Crystal	Space group	Case	Method	Result	experimental value
Ca2TiSnO6	P4/mmm	on the lattice of Pb2TiSnO6	r2SCAN	calculated band gap E_g 2.14 eV	-
SiSb2	Pa-3	-	LDA	density of states within about 0.4 eV of the Fermi energy 0.396 states/eV per atom	-
TiTaNbN3	Pmm2, orthorhombic	uniaxial strain ∥ [001]: +2%	PBEsol	largest Ta–ligand distance in the first coordination shell 2.199 Å; mean strain normal to the load axis -0.421 %	-
TiO2	Fd-3m, cubic	-	HSE06	calculated minimum direct band gap 4.965 eV	TiO2 (anatase, I41/amd): smallest direct gap = 3.98 eV (experiment quoted from earlier work)